Ba2PrSbO6 (R-3) by DFT (PBEsol) => energy to promote an f electron to empty band states (Hubbard-I limit) 5.1 eV
Rb2LiGaF6 (R-3m), (01-12) surface by r2SCAN+rVV10 => electron affinity χ from a semilocal functional -0.07 eV, IE (semilocal DFT) 7.46 eV
rock-salt HfN (Fm-3m), (100) surface by learned potential, on a structure that it relaxed and DFT didn't => H adsorption energy from a machine-learned potential (geometry optimized with that potential, not DFT) -0.49 eV, OH adsorption energy from a machine learning potential (structure relaxed with that potential, not DFT) -1.87 eV, MLIP-predicted ΔE_H* − ΔE_OH* on a structure relaxed with the MLIP only 1.38 eV
MgO (Fm-3m) by r2SCANh => volume 9.2 Å3/atom [observed: volume 9.34 Å³/atom (296 K, diffraction)]
Tl2InGaTe4 (I-42m), neutral Ga vacancy by r2SCAN+rVV10 (remark: unsure) => vacancy-induced Δμ_tot 0.00 μB
Zr3TiC4 (R-3m) by r2SCAN meta-GGA => magnetic moment 0.00 μB per atom
K2V3O8 (P4bm) by r2SCAN meta-GGA => density 2.88 g/cm^3, E_compound − E_competing phases -11 meV per atom, cohesive energy Ec 5.54 eV per atom
Sm3Ru2Ge4 (C2/m) by r2SCAN meta-GGA => formation energy per atom -0.82 eV per atom